{"compound": "Ge9Si", "space_group": "I-4m2", "method": "HSE06 hybrid DFT", "calculated minimum direct band gap [eV]": 0.931}
{"compound": "AuNaTe4", "space_group": "P2/c", "system": "at 2 GPa", "method": "LAK", "calculated minimum direct band gap [eV]": 0.927}
{"compound": "1T-SnSSe", "method": "GW (G0W0 from PBE)", "calculated minimum direct band gap [eV]": 1.898}
{"compound": "α-WO3", "space_group": "P4/nmm", "measured": "WO3 (P21/c): smallest direct gap = 3.5 eV (direct optical gap, photoelectrochemical)", "method": "HSE06@PBE", "calculated minimum direct band gap [eV]": 2.211}
{"compound": "HfSiO4", "space_group": "F-43m", "method": "GW (G0W0 from LDA)", "calculated minimum direct band gap [eV]": 7.363}
{"compound": "ordered RbMg0.5Zn0.5F3", "space_group": "P4/mmm", "system": "+0.75% biaxial strain in the (001) plane", "method": "HSE06@PBE", "calculated minimum direct band gap [eV]": 8.157}
{"compound": "luzonite AlGa3As4", "space_group": "P-43m", "measured": "Ga0.75Al0.25As (alloy, F-43m): band gap = 1.81 eV (film, 300 K, direct, reflectivity)", "method": "GW (G0W0 from PBE)", "calculated minimum direct band gap [eV]": 1.588}
{"compound": "Bi4O3Se3", "space_group": "C2", "method": "HSE03", "calculated minimum direct band gap [eV]": 1.226}
{"compound": "β-Si3N4", "space_group": "P63/m", "system": "-0.75% biaxial strain in the (0001) plane", "measured": "unstrained Si3N4 (cubic spinel, Fd-3m): band gap = 4.8 eV (powder, soft X-ray absorption and emission spectroscopy)", "method": "HSE06@PBE", "calculated minimum direct band gap [eV]": 5.904}
{"compound": "ordered W0.25Mo0.75Se2", "space_group": "Pmm2", "method": "HSE06@PBE", "calculated minimum direct band gap [eV]": 1.583}
{"compound": "HfSi2O6", "space_group": "C222", "system": "at 12 GPa", "method": "HSE06@PBE", "calculated minimum direct band gap [eV]": 6.623}
{"compound": "SnZnGe2O4", "space_group": "Cm", "method": "HSE06@PBE", "calculated minimum direct band gap [eV]": 2.134}